Computed values

RhCo7 [Fm-3m, cubic] / LDA (VWN) / computed band gap 0.00 eV
Cs5CuO2Te [P4/mmm] / DFT (PBEsol) (remark: without LO-TO splitting) / highest zone-center phonon 610 cm⁻¹
Ni3In [Pm-3m, cubic], +1.8% shear strain between [110] and [001] / TPSS / magnetic moment 0.20 μB per atom
orthorhombic Ag3Sn / rMS-RPBEl / density of states within about 0.2 eV of the Fermi level 0.279 states/eV per atom
Cs2AgBiBr6 double perovskite, at 1.5 GPa / DFT (PBEsol) / electron effective mass 0.27 electron masses
YPdHg [P-62m, hexagonal], on the lattice of YPdTl / DFT (r2SCAN) / mean distance to the nearest neighbour 2.919 Å / mean distance from the Hg site to its 4 nearest neighbours 2.850 Å
TcPt3O6 [Cmmm, orthorhombic] / SOGGA / formation energy -0.55 eV per atom
PdTe2 [Pa-3], at 4 GPa / DFT (r2SCAN) (remark: doubtful: two programs disagree under PBEsol) / refractive index at 193 nm 1.634
HfMn3Mg8 [P3m1, trigonal] / MACE-MPA-0 (machine-learned potential) (remark: without LO-TO splitting) / highest zone-center phonon 386 cm⁻¹
Pd7Al3 [C2/m] / DFT (PBEsol) / formation energy -0.77 eV per atom
FeCo5Ga2 [I4/mmm, tetragonal], +1% uniaxial strain along [100] / DFT (PBEsol) / volume 11.3 Å³ per atom
Zn4S2SeTe [P3m1, trigonal], -2% uniaxial strain along [0001] / DFT (r2SCAN) / mean transverse strain 0.478 %
MgAl2Se4 [Ama2, orthorhombic] / MS-PBEl / hole mass (harmonic mean over directions) 0.887 m_e
AlCl3 [R-3, rhombohedral], on the lattice of CoCl3 / rev-vdW-DF2 / computed band gap 5.24 eV
In2AlGa5P6As2 [Pm, monoclinic], on the lattice of In2AlGa5P6Sb2 / DFT (PBEsol) / computed smallest direct gap 0.477 eV
C3I3P3 [R-3c], at 3 GPa / SOGGA (remark: doubtful) / hole mass (harmonic mean over directions) 0.964 m_e
Sn9Ge3Si8 [C2, monoclinic], +2% uniaxial strain along [001], other dimensions held / DFT (r2SCAN) / energy relative to the unstrained cell 3.279 meV/atom / uniaxial stress, positive in tension 2.018 GPa
ScNb2O6 [P21, monoclinic] / DFT (PBEsol) / formation energy -2.99 eV per atom
InZrN2 [P4/mmm, tetragonal], on the lattice of YZrN2 / DFT (PBEsol) / bulk modulus 171 GPa
Nb2Ru2GeSi [Pmc21, orthorhombic] / DFT (r2SCAN) / computed band gap 0.00 eV
BaSrZn2Cl8 [I-4, tetragonal] / PET-OMat-S (machine-learned potential) / elastic constant C44 10.69 GPa / Poisson's ratio (Hill average) 0.331 / longitudinal speed of sound in a polycrystal 3.743 km/s / transverse speed of sound in a polycrystal 1.881 km/s / elastic Debye temperature 207.5 K
GaAl4N5 [I4/m, tetragonal], -4.5% uniaxial strain along [100], other dimensions held / DD-r²SCANH / computed band gap 5.72 eV
Zn2CdSe3 [Cmc21, orthorhombic] / DFT (PBEsol) / formation energy -0.63 eV per atom
FeNi [Pm-3m] / DFT-LDA / magnetic moment 1.71 μB per atom; vs experiment: Fe0.5Ni0.5 (alloy, Fm-3m): saturation moment per atom 1.69 μB (experimental value quoted from Swartzendruber et al.)
MnGe [P6/mmm, hexagonal], spins ferromagnetic / DFT (r2SCAN) / lattice constant a 5.074 Å / lattice constant c 4.089 Å / density 6.970 g/cm³ / mean distance to the nearest neighbour 2.519 Å
1T-NbS2 / RPA@r²SCAN / formation energy -1.19 eV per atom; vs experiment: NbS2 (phase not stated): formation enthalpy -356 kJ/mol (298.15 K)
Ta4Rh [I4/m, tetragonal] / DFT (PBEsol) / volume 16.8 Å³ per atom
GeGaF5 [C2/c], on the lattice of SnGaF5 / hybrid DFT (HSE06) / computed smallest direct gap 5.524 eV / median energy of the optical transitions 10.27 eV
BaSrPb [P4/nmm, tetragonal] / rVV10 / formation energy -0.51 eV per atom
Ba3Zn2Sn4 [C2/m, monoclinic] / DFT (r2SCAN) / volume 32.9 Å³ per atom
SnMo3S7Te [P3m1], +1.5% shear strain between [1-100] and [0001] / rev-vdW-DF2 / energy relative to the unstrained cell 0.055 meV/atom / shear stress 0.096 GPa
MgZn2O3 [P-3m1, trigonal], -0.8% biaxial strain in the (0001) plane / WC / energy relative to the unstrained cell 1.169 meV/atom / mean in-plane stress, positive in tension -2.676 GPa